DFT results

crystal  space group  system  functional  remark  result  expt.
tetragonal Co5Si  P4/mmm  (101) face, thickness t = 9.9 Å  r2SCAN meta-GGA  -  magnetic moment per atom 1.33 μB/atom  -
Fe6SiGe2  P-62m  -  DFT (PBEsol)  -  calculated Eg 0.00 eV  -
tetragonal TaMo2CrN2  P4mm  Pb-on-Ta substitution (Pb_Ta), 1-in-4 replacement  HSE06 hybrid DFT  doubtful  largest local magnetic moment (spin contribution) 2.636 Bohr magnetons  -
cubic ordered NbW0.5Mo0.5  Fm-3m  (110) face, thickness t = 9.0 Å  BEEF-vdW  doubtful: it includes the strain energy of another functional's geometry  E_surf 2.74 J/m^2  -
cubic LaYAl2  Fm-3m  Pb-on-Al substitution (Pb_Al), 1-in-16 replacement  HSE06 hybrid DFT  doubtful  substitution energy -0.02 eV  -
orthorhombic SrSO2  Aea2  -  r2SCAN meta-GGA  -  Debye temperature derived from elastic moduli 290.9 K  -
post-perovskite CaIrO3  -  -  HSE06 hybrid DFT  -  calculated Eg 0.00 eV  band gap 0.34 eV (post-perovskite, resistivity)
BaMgAu2Zn2  C2/m  neutral Zn vacancy, 24-atom cell, from the pure elements  HSE06 hybrid DFT  doubtful: it includes the strain energy of another functional's geometry  E_f 0.84 eV  -